{"compound": "HfSnGe2O8", "space_group": "C2", "system": "neutral Hf antisite on the Ge site (site 1 of 2), 24-atom supercell, referenced to the pure elements", "method": "r²SCAN", "remark": "doubtful", "defect formation enthalpy ΔHf [eV]": -5.6}
{"compound": "Al", "space_group": "I4/mmm", "system": "Ge substituting for Al, 1 in 36", "method": "r²SCAN", "substitution energy [eV]": 0.6}
{"compound": "indium gallium arsenide In2Ga3As5", "space_group": "R3m", "system": "(11-20) surface plane, film thickness 8.2 Å", "method": "PBE", "remark": "doubtful: it includes the strain energy of another functional's geometry", "E_surf [J/m²]": 0.4}
{"compound": "zinc telluride ZnTe", "system": "(110) surface plane, film thickness 13.1 Å", "method": "r²SCAN+D4", "ionization energy [eV]": 5.4, "experiment": "ionisation energy 5.76 eV ((110) face)"}
{"compound": "body-centered cubic Ta", "system": "(111) surface plane, film thickness 10.4 Å", "method": "PBEsol", "E_surf [J/m²]": 3.0, "experiment": "Ta (Im-3m): mean surface energy 2.5 J/m² (solid-vapor, at the melting point)"}
{"compound": "PbSnO2", "system": "sheet", "method": "BLYP", "remark": "doubtful", "ionization energy [eV]": 3.6}
{"compound": "nickel arsenide NiAs2", "space_group": "C2/c", "system": "(001) surface plane, film thickness 5.2 Å", "method": "PBEsol", "average nearest-neighbor distance [angstrom]": 2.340, "slab thickness between the outermost nuclei [angstrom]": 4.155, "min. internuclear distance [angstrom]": 2.263}
{"compound": "Ba2Bi2O2Se3", "space_group": "C2/m", "system": "(010) surface plane, film thickness 4.2 Å", "method": "SevenNet-l3i5 (machine-learned potential)", "E_surf [J/m²]": 0.3}
{"compound": "Zn4Se2TeS", "space_group": "I-42m", "system": "(100) surface plane, film thickness 14.2 Å", "method": "PBEsol", "E_surf [J/m²]": 0.9}
{"compound": "niobium tungsten sulfide NbWS4", "space_group": "P-6m2", "system": "P substitutional on S (next to 3 Nb), site fraction 1/16", "method": "LDA", "near-Fermi-level density of states (DOS, window half-width ≈ 0.4 eV) [states/eV per atom]": 0.392}
{"compound": "InGa2N3", "space_group": "Cm", "method": "PBE", "length of lattice vector a [angstrom]": 5.776, "b-axis lattice constant [angstrom]": 10.02, "lattice constant c [angstrom]": 5.782, "ρ_calc [g/cm³]": 6.237, "average nearest-neighbor distance [angstrom]": 1.997, "cell angle beta (conventional cell) [deg]": 109.4}
{"compound": "Cu3Au-type TaIr3", "system": "(111) surface plane, film thickness 9.1 Å", "method": "PBE", "calculated energy band gap [eV]": 0.0}
{"compound": "CuPt-ordered Ga2PAs", "space_group": "R3m", "system": "(11-20) surface plane, film thickness 4.0 Å", "method": "WC+SOC", "EA [eV]": 3.7}
{"compound": "Sn3Te2Se4", "system": "2D sheet", "method": "PBEsol", "work function φ [eV]": 5.3}
{"compound": "InGaB2Sb4", "space_group": "Cm", "method": "PBE", "atomic volume [Å^3/atom]": 25}
{"compound": "chalcopyrite CuInS2", "system": "(110) surface plane, film thickness 3.9 Å", "method": "PBEsol", "average nearest-neighbor distance [angstrom]": 2.287, "slab thickness between the outermost nuclei [angstrom]": 2.497, "min. internuclear distance [angstrom]": 2.195}
{"compound": "GeSnO4", "space_group": "Cmmm", "system": "(010) surface plane, film thickness 10.0 Å", "method": "rev-vdW-DF2", "EA [eV]": 6.3}
{"compound": "indium gallium nitride In3GaN4", "space_group": "P3m1", "method": "PBE", "length of lattice vector a [angstrom]": 3.493, "lattice constant c [angstrom]": 11.37}
{"compound": "Ga6As5N", "space_group": "P31m", "method": "r²SCAN", "ρ_calc [g/cm³]": 5.481, "average nearest-neighbor distance [angstrom]": 2.242, "length of lattice vector a [angstrom]": 6.675, "lattice constant c [angstrom]": 6.335, "mean bond length at the N site for 4-fold coordination [angstrom]": 2.008, "mean bond length at the As site for 4-fold coordination [angstrom]": 2.451}
{"compound": "GaPSe4", "space_group": "I-4", "system": "(100) surface plane, film thickness 12.0 Å", "method": "revPBE", "EA [eV]": 4.1}
{"compound": "NaYS2", "space_group": "R-3m", "system": "(11-20) surface, 4.0 Å film", "method": "PBE", "ionization energy [eV]": 5.6}
{"compound": "gallium aluminum nitride Ga2AlN3", "space_group": "P3m1", "system": "Si substitutional on Ga (site 2 of 2), site fraction 1/8", "method": "r²SCAN", "remark": "doubtful: it includes the strain energy of another functional's geometry", "substitution energy [eV]": 0.7}
{"compound": "intermetallic Pt2Al3", "space_group": "P-3m1", "system": "(10-10) surface plane, film thickness 14.6 Å", "method": "PET-MAD-S 1.6 (machine-learned potential)", "E_surf [J/m²]": 2.0}
{"compound": "tantalum vanadium carbide Ta5VC6", "space_group": "P-3m1", "system": "W substitutional on Ta (site 3 of 3), 20% W doping", "method": "PBE", "length of lattice vector a [angstrom]": 3.127, "lattice constant c [angstrom]": 15.21, "avg. dopant–NN distance (6 neighbors) [angstrom]": 2.198, "ΔV/V (per-atom volumes) [%]": -1.143}
{"compound": "cadmium mercury telluride Cd2HgTe3", "space_group": "I-4m2", "system": "(100) surface plane, film thickness 9.4 Å", "method": "Stillinger-Weber (force field)", "E_surf [J/m²]": 0.5}
{"compound": "hafnium germanide Hf3Ge2", "space_group": "P4/mbm", "system": "Zr substitutional on Hf (4-fold site), 16.7% Zr doping", "method": "PBE", "near-Fermi-level density of states (DOS, window half-width ≈ 0.4 eV) [states/eV per atom]": 0.638}
{"compound": "BaCaAl8", "space_group": "Cmmm", "system": "Rb substituting for Ba, 1 in 4", "method": "WC", "near-Fermi-level density of states (DOS, window half-width ≈ 0.4 eV) [states/eV per atom]": 0.288}
{"compound": "Mg4SnSiO8", "space_group": "F-43m", "method": "PBEsol", "length of lattice vector a [angstrom]": 8.359, "ρ_calc [g/cm³]": 4.231, "average nearest-neighbor distance [angstrom]": 1.873, "mean bond length at the Mg site for 6-fold coordination [angstrom]": 2.087}
{"compound": "FeNiB2", "space_group": "Amm2", "system": "(010) surface, 4.3 Å film", "method": "RPBE", "near-Fermi-level density of states (DOS, window half-width ≈ 0.2 eV) [states/eV per atom]": 0.719, "spin polarisation in the vicinity of the Fermi level [%]": -23.70, "largest on-site spin moment [Bohr magnetons]": 2.106}
{"compound": "theta-Al2O3", "space_group": "C2/m", "system": "(001) surface plane, film thickness 5.5 Å", "method": "PBE", "calculated Eg (direct) [eV]": 3.052, "experiment": "bulk Al2O3 (hR10, R-3c): band gap 8.7 eV (ceramic, >99% purity)"}
{"compound": "tin germanide SnGe", "space_group": "F-43m", "system": "neutral Li interstitial, supercell size: 32 atoms", "method": "PBE", "near-Fermi-level density of states (DOS, window half-width ≈ 0.4 eV) [states/eV per atom]": 0.130}
{"compound": "Ti2Pt2GeSi", "space_group": "R3m", "system": "B substitutional on Si, site fraction 1/4", "method": "PBE", "remark": "doubtful: it includes the strain energy of another functional's geometry", "substitution energy [eV]": 3.0}